Simulation summary

## ordered InTe₀.₅Se₀.₅ in R3m
PBE+D3(BJ) results
remark: without LO-TO splitting
highest Γ-point phonon frequency: 209 cm-1

## ordered Sn₀.₅Ge₀.₅Te in Pmn2₁, bismuth replacing tin, with 25% bismuth
LDA (VWN) results
density of states N(E) averaged over approximately EF ± 0.4 eV: 0.214 states/eV per atom

## ordered In₀.₅Ga₀.₅As in P3m1, (11-20) surface plane, 8.4 Å thick film
LDA results
remark: doubtful: it includes the strain energy of another functional's geometry
surface formation energy: 0.56 J m-2

## SnGe3 in P-3m1, In substituting for Ge (site 2 of 3), 1 in 24
r²SCAN results
a-axis length: 4.177 Å
lattice constant c: 13.85 Å
avg. dopant–NN distance (4 neighbors): 2.700 Å
change in cell volume per atom: 1.248 %

## berlinite-type gallium orthophosphate
SevenNet-0+D3(BJ) (machine-learned potential) results
mean atomic volume: 13.0 Å^3/atom
experiment: volume = 12.60 Å³/atom (173 K, diffraction)

## VTiO₄ in Pmn2₁
MACE-MPA-0+D3(BJ) (machine-learned potential) results
mean atomic volume: 11.5 Å^3/atom

## ordered Mg₀.₅Zn₀.₅Cl₂ in P2/m, 2D slab, 2 ML
PET-MAD-S 1.6+D3(BJ) (machine-learned potential) results
cleavage energy Ecl: 0.24 J m-2

## vanadium dioxide, thin film exposing the (100) face, slab thickness of about 11 Å
PBEsol results
vacuum work function: 5.72 eV

## AlGaInScS₆ in R3
PBE results
a-axis length: 6.347 Å
lattice constant c: 17.30 Å

## SnMn₃ in P6₃/mmc, gallium replacing tin, 1/6 substitution
PBEsol results
M_tot per cell: 28.98 Bohr magnetons
maximum spin magnetic moment on a single atom: 1.649 Bohr magnetons

## NbSe2 in P63/mmc, sheet, 2 layers
PBE+D3(BJ) results
cleavage energy Ecl: 0.58 J m-2

## In3PAs2 in P3m1, neutral In vacancy (next to 3 As and 1 P), 24-atom cell, from the pure elements
PBE+D3(BJ) results
remark: doubtful: it includes the strain energy of another functional's geometry
defect formation enthalpy ΔHf: 3.54 eV